- Ir₇Zr (Fm3̄m, cubic): r²SCAN electron-phonon coupling constant λ 0.434, electron MFP at 300 K 7.954 nm
- RbSiH3 (P21/m): r²SCAN shear sound speed (polycrystalline) 1.879 km/s, θD from elastic constants 235.8 K
- MoN₄TiZr₂ (Cmmm, orthorhombic): r²SCAN electronic density of states near the Fermi level (within about 0.2 eV) 0.342 states/eV per atom
- Ge₃In₂K₂O₁₂Si (P1, triclinic): r²SCAN static εr 7.6
- Ag₄MgSn (F4̄3m, cubic): r²SCAN theoretical density 8.130 g/cm^3, average nearest-neighbor distance ⟨dNN⟩ 2.900 Å, unit-cell parameter a 7.771 Å, Ag-site bond length averaged over the 6 nearest neighbours 2.748 Å
- Hf₂PtS₁₀Sn₂ (P3̄m1, trigonal): rev-vdW-DF2 directionally averaged hole effective mass (harmonic mean) 1.580 m₀
- CN₂OS₂ (P2₁2₁2₁, orthorhombic): LDA average electron effective mass 2.39 m₀
- CuMgY₂ (Cmmm, orthorhombic): HSE06 calculated band gap Eg 0.00 eV
- Hf₃MoRu₂ (P4/mmm, tetragonal): MACE-MPA-0 (machine-learned potential) C44 63.48 GPa, ν_VRH 0.313, longitudinal sound speed in the polycrystalline material 4.749 km/s, shear sound speed (polycrystalline) 2.478 km/s, θD from elastic constants 317.5 K
- Al₂Ni (Immm, orthorhombic): HSE06 electronic density of states near the Fermi level (within about 0.4 eV) 0.249 states/eV per atom, Γ-point frequency of the computational cell's topmost phonon branch 417.1 cm⁻¹
- silver fluoride (AgF) (P6₃/mmc, hexagonal), -2.4% biaxial strain in the (0001) plane: GGA-PBEsol electronic density of states near the Fermi level (within about 0.2 eV) 0.284 states/eV per atom, ⟨vF⟩ 1.396 10⁵ m/s, total energy per atom referenced to zero strain 3.503 meV per atom, mean in-plane stress σ∥ (positive = tensile) -1.888 GPa
- ordered GaP₀.₂₅As₀.₇₅ (P3m1, trigonal): HSE06 calculated minimum vertical band gap 1.499 eV; vs expt.: GaP0.25As0.75 (alloy, F-43m): band gap = 1.72 eV (film, photoluminescence)
- NiPd₃Si₈ (Pm3̄m, cubic): r²SCAN (remark: doubtful) ΔE_mix vs. Fm3̄m NiSi₂ and Fm3̄m PdSi₂ 10.20 meV per atom
- GaIn₂La₃ (P3̄m1, trigonal), -0.75% uniaxial strain along [11-20]: HSE06 mean atomic volume 29.5 Å³ per atom
- Ba₂FeLi (R3m, rhombohedral): AM05 (remark: not the ground state) electronic density of states near the Fermi level (within about 0.2 eV) 2.045 states/eV per atom, ⟨vF⟩ 1.402 10⁵ m/s, spin polarization near the Fermi level -56.78 %, maximum site-projected spin moment 2.908 μB
- BeCd₂S₄Zn (R3m, rhombohedral): GGA-PBEsol (remark: without LO-TO splitting) maximum zone-center phonon frequency (no LO-TO splitting) 602 cm⁻¹
- Cs₂F₄KTl (Cm, monoclinic): r²SCAN static εr 8.8
- AlAs₂GaIn₂Sb₂ (Pm, monoclinic), +3% biaxial strain in the (001) plane: GGA-PBEsol mean atomic volume 29.5 Å³ per atom
- NaCl-type cesium fluoride: r2SCAN+rVV10 calculated band gap Eg 5.98 eV; vs expt.: band gap = 10.0 eV
- F₆LiRu (P312, trigonal), +2.4% biaxial strain in the (0001) plane: SevenNet-l3i5+D3(BJ) (machine-learned potential) total energy per atom referenced to zero strain 2.358 meV per atom, mean in-plane stress σ∥ (positive = tensile) 1.235 GPa
- Bi₂NaRbSe₄ (C2, monoclinic): r2SCAN+D3(BJ)-ATM (remark: doubtful) directionally averaged hole effective mass (harmonic mean) 2.127 m₀
- cubic cadmium sulfide (F4̄3m, cubic), +0.75% uniaxial strain along [111]: vdW-DF2 mean atomic volume 28.1 Å³ per atom; vs expt.: unstrained CdS (F-43m): volume = 24.81 Å³/atom (diffraction)
- Cu₂HgS₄Ti (I4̄2m, tetragonal): GGA-PBEsol mean atomic volume 19.6 Å³ per atom
- B₂CuIr₂Sc (Cmmm, orthorhombic): HSE06 electronic density of states near the Fermi level (within about 0.2 eV) 0.324 states/eV per atom
- Mg₃SSe₂ (Immm, orthorhombic), at 10 GPa: HSE06 calculated minimum vertical band gap 3.165 eV
- ordered LuP₀.₇₅Sb₀.₂₅ (Cmmm, orthorhombic): PET-OMat-S (machine-learned potential) ΔEf -1.39 eV per atom
- D019 Co₃W, -3% uniaxial strain along [0001], other dimensions held: GGA-PBEsol electronic density of states near the Fermi level (within about 0.2 eV) 0.853 states/eV per atom, spin polarization near the Fermi level -1.70 %, maximum site-projected spin moment 0.170 μB, total energy per atom referenced to zero strain 19.48 meV per atom, uniaxial normal stress (compression negative) -18.91 GPa
- LaYTa2O8 (P2), -2.4% biaxial strain in the (001) plane: DD-RSH-CAM calculated minimum vertical band gap 7.151 eV
- F₆NaRu (R3̄, rhombohedral), -1% biaxial strain in the (0001) plane: r2SCANh calculated band gap Eg 3.24 eV
- AlS₃Si (P3̄1m, trigonal): HISS C33 112.8 GPa, C44 42.20 GPa, Γ-point frequency of the computational cell's topmost phonon branch 544.2 cm⁻¹, ν_VRH 0.236, longitudinal sound speed in the polycrystalline material 7.483 km/s, shear sound speed (polycrystalline) 4.398 km/s
- Al₂CTe (I4̄2d, tetragonal): r²SCAN minimum optical phonon frequency ω_min at the Γ point (imaginary modes negative) 119.7 cm⁻¹, average lattice thermal conductivity at 300 K 20.41 W m⁻¹ K⁻¹, in-plane (⊥ c) lattice thermal conductivity at 300 K 19.86 W m⁻¹ K⁻¹, κL along the c axis at 300 K 21.51 W m⁻¹ K⁻¹, average κL at 300 K (isotopically pure) 21.70 W m⁻¹ K⁻¹
- ordered Ga₀.₅Al₀.₅N (P4̄m2, tetragonal), -0.8% biaxial strain in the (001) plane: r²SCAN out-of-plane strain normal to (001) 0.866 %